Formula	Space group	Case	Method	Result	experiment
Ga5Al3Sb8	Amm2	Pb substituting for Al (site 2 of 2), 1 in 6	r2SCAN	lattice constant a 4.386 Å; unit-cell parameter b 17.54 Å; c lattice constant 12.39 Å; average nearest-neighbor distance at the 4-coordinate dopant site 2.937 Å; atomic volume change ΔΩ/Ω_0 2.429 %	-
HfBaS₃	Cmcm	-	r2SCAN	lattice constant a 5.010 Å; unit-cell parameter b 14.18 Å; c lattice constant 7.424 Å	-
Ag₂BaSiSTe₃	Cm	Sb_Si, 1 in 4	r2SCAN	lattice constant a 9.158 Å; unit-cell parameter b 10.54 Å; c lattice constant 6.863 Å; avg. dopant–NN distance 2.525 Å; atomic volume change ΔΩ/Ω_0 1.570 %	-
fergusonite VYO₄	-	W_Y, 1 in 4	r2SCAN	lattice constant a 6.709 Å; unit-cell parameter b 10.84 Å; c lattice constant 4.819 Å; average nearest-neighbor distance at the 8-coordinate dopant site 2.084 Å; atomic volume change ΔΩ/Ω_0 -6.845 %	-
MnIn₂TeO₈	Cmmm	-	r2SCAN	lattice constant a 6.568 Å; unit-cell parameter b 6.905 Å; c lattice constant 6.194 Å	-
SnAlTi₂	P4/mmm	-	r2SCAN	lattice constant a 4.091 Å; c lattice constant 4.168 Å	-
Al₃Ga₄InSb₈	R3m	Cd_Ga (site 4 of 4), 1 in 16	r2SCAN	lattice constant a 4.387 Å; c lattice constant 86.35 Å; average nearest-neighbor distance at the 4-coordinate dopant site 2.760 Å; atomic volume change ΔΩ/Ω_0 0.451 %	-
CdAg₄Ge₂S₇	Cc	-	r2SCAN	lattice constant a 17.57 Å; unit-cell parameter b 6.835 Å; c lattice constant 10.59 Å; ∠(a, c) of the conventional cell 93.34 °	a = 17.436, b = 6.833, c = 10.535 Å (on the paper's own axes)